CoSc$_7$Cl$_{12}$ [R$\bar{3}$] | r²SCAN+rVV10 | shear modulus 22 GPa | E-modulus 53 GPa
LaAg2 [Imma] | r2SCAN | shear modulus 15 GPa | E-modulus 41 GPa
Zn$_3$Al$_2$Se$_6$ [R3] | r²SCAN+rVV10 | shear modulus 26 GPa | E-modulus 67 GPa
LuScO$_2$ [R$\bar{3}$m] | r²SCAN+rVV10 | shear modulus 60 GPa | E-modulus 158 GPa
Hf$_2$ReGa [P4/mmm] | r2SCAN | shear modulus 95 GPa | E-modulus 239 GPa
pyrite-type ZnSe2 [Pa-3] | PBEsol | shear modulus 30 GPa | E-modulus 79 GPa
Ta$_2$AlC [P6$_3$/mmc] | LDA | shear modulus 135 GPa | E-modulus 334 GPa [observed: shear modulus = 121 GPa (211 MAX phase), Young's modulus = 292 GPa (polycrystal, experiment)]
Ca$_4$HgSe$_5$ [R3m] | r²SCAN+rVV10 | shear modulus 5 GPa | E-modulus 15 GPa
Hf$_3$CSb [Cmcm] | r2SCAN | shear modulus 85 GPa | E-modulus 214 GPa
TbMo$_2$Al$_4$ [I4/mmm] | r2SCAN | shear modulus 92 GPa | E-modulus 228 GPa
CdAl$_4$As$_4$Se [R3m] | r²SCAN+rVV10 | shear modulus 36 GPa | E-modulus 93 GPa
Sc3VO6 [Ia-3] | r2SCAN | shear modulus 86 GPa | E-modulus 223 GPa